Computed values

[BLYP] hexagonal Pd₂Ge (P6̄2m): lattice parameter a = 6.846 Å, lattice parameter c = 3.660 Å; vs experiment: a = 6.712, c = 3.408 Å (Fe2P type)
[SCAN] orthorhombic Ba₃Er₂P₄S₁₆ (Pbcn): lattice parameter a = 19.219 Å, cell parameter along the b axis = 10.287 Å, lattice parameter c = 12.617 Å; vs experiment: a = 19.078, b = 10.241, c = 12.568 Å (293 K, diffraction, on the paper's own axes)
[DFT (PBE)] smithsonite (zinc(II) carbonate) (R3̄c): lattice parameter a = 4.711 Å, lattice parameter c = 15.264 Å; vs experiment: a = 4.653, c = 15.026 Å (smithsonite)
[vdW-DF-cx] tetragonal RbPb₂Br₅ (I4/mcm): lattice parameter a = 8.369 Å, lattice parameter c = 14.390 Å; vs experiment: a = 8.445, c = 14.593 Å (tetragonal (NH4)Pb2Br5 type, 300 K, synchrotron X-ray powder diffraction)
[revPBE] L21 Ni₂TaAl: lattice parameter a = 6.017 Å; vs experiment: a = 5.96 Å
[revTPSS] tetragonal zirconium trialuminide: lattice parameter a = 3.992 Å, lattice parameter c = 17.191 Å; vs experiment: a = 3.999, c = 17.283 Å
[HSE06 hybrid DFT] Bi2Mo3O12 (P21/c): lattice parameter a = 7.731 Å, cell parameter along the b axis = 11.601 Å, lattice parameter c = 12.064 Å, lattice parameter β = 113.85 degrees
[RPBE] orthorhombic Ba₂YInTe₅ (Cmc2₁): lattice parameter a = 4.630 Å, cell parameter along the b axis = 21.047 Å, lattice parameter c = 14.555 Å; vs experiment: a = 4.514, b = 20.087, c = 14.093 Å (153 K, X-ray diffraction, on the paper's own axes)
[revPBE+D3] hexagonal beryllium (Be) (P6₃/mmc): lattice parameter a = 2.182 Å, lattice parameter c = 3.447 Å; vs experiment: a = 2.27, c = 3.59 Å (hexagonal)
[LAK] anatase titania: lattice parameter a = 3.793 Å, lattice parameter c = 9.701 Å; vs experiment: a = 3.784, c = 9.514 Å (anatase)
[RPBE] orthorhombic Cs₂HgSn₃Se₈ (P2₁2₁2₁) (remark: it relaxed far from the starting structure): lattice parameter a = 8.398 Å, cell parameter along the b axis = 15.069 Å, lattice parameter c = 19.535 Å; vs experiment: a = 7.92, b = 12.666, c = 18.538 Å (293 K, diffraction, on the paper's own axes)
[OFR2] CsCl-type TiCo: lattice parameter a = 2.969 Å; vs experiment: a = 2.992 Å (X-ray diffraction)